First-principles data

Task: estimate the PBEsol, harmonic result for cubic GaPd₂Mg (space group Fm-3m).
Answer: lowest Γ-point optical phonon frequency (PBEsol, negative if imaginary) 117 cm⁻¹, highest Γ-point phonon frequency without LO-TO splitting (PBEsol) 287 cm⁻¹, lowest phonon frequency at cell-doubling q-points (PBEsol, negative if imaginary) 65 cm⁻¹, PBEsol minimum phonon frequency ω_min (negative if imaginary, otherwise set to 0) 0 cm⁻¹, maximum phonon frequency (PBEsol) 295 cm⁻¹ and average phonon wavenumber in GGA-PBEsol 157 cm⁻¹

Task: estimate the r2SCAN with spin-orbit coupling result for CsRb2Bi (space group Fm-3m).
Answer: E_inv (r2SCAN, negative for inverted bands) 0.65 eV

Task: estimate the DFT (r2SCAN) result for tetragonal Co₂NaTe₂ (space group I4/mmm).
Answer: formation energy from the elements -0.25 eV atom⁻¹

Task: estimate the DFT (PBE) result for monoclinic SnNa₄O₃ (space group Cc).
Answer: formation energy from the elements -1.34 eV atom⁻¹

Q: What does r2SCAN0 give for rhombohedral Be₄BO₈P (space group R3)?
A: The calculated band gap is 8.62 eV.

Q: What does hybrid DFT (HSE06) give for orthorhombic Au₂SrGeSe₄ (space group I222)?
A: The calculated band gap is 1.14 eV.

Q: What does r2SCAN+rVV10 give for monoclinic LiOH·H₂O (space group Cm)?
A: The volume per atom is 7.4 Å3/atom.
As measured, LiH3O2 (C2/m) has a volume of 7.59 Å³/atom (diffraction).

Q: What does DFT (r2SCAN) give for monoclinic NaB₂F₇ (space group Pc)?
A: The formation energy from the elements is -3.10 eV atom⁻¹.

Q: What does DFT (r2SCAN) give for monoclinic LiBO₂ (space group P2₁)?
A: The ρ_calc is 2.20 g/cc, the E_hull (compound itself excluded from the hull) is 21 meV/atom and the cohesive energy per atom is 5.90 eV atom⁻¹.
Measurements on LiBO2 (P21/c) find a density of 2.18 g/cm³.

Task: estimate the DFT (PBE) result for CaTa2O6 (space group P42/mnm).
Answer: formation energy from the elements -2.95 eV atom⁻¹

Task: estimate the DFT (PBE) result for hexagonal Sc₂O₂S (space group P6₃/mmc).
Answer: ρ_calc 3.73 g/cc, E_hull (compound itself excluded from the hull) -25 meV/atom and cohesive energy per atom 6.54 eV atom⁻¹

Q: What does DFT (r2SCAN) give for cubic ScKCs₂F₆ (space group Fm-3m)?
A: The mean energy of the filled cesium p states is -4.39 eV and the offset of the lower fluorine p-band edge above the upper cesium p-band edge is 2.08 eV.

Task: estimate the DFT (r2SCAN) result for Ta3MoC4 (space group Pm-3m).
Answer: volume per atom 10.9 Å3/atom

Q: What does r2SCAN+rVV10 give for tetragonal Na₄SiS₄ (space group P-42₁c)?
A: The rigidity modulus is 9.2 GPa and the Young's modulus E is 25 GPa.

Q: What does r2SCAN+U give for trigonal BaCo₂P₂O₈ (space group P-3)?
A: The ρ_calc is 3.69 g/cc and the E_hull (compound itself excluded from the hull) is 24 meV/atom.

Task: estimate the r2SCAN+rVV10 result for Cs2CaScI6 (space group Imm2).
Answer: magnetization M 0.00 μB/atom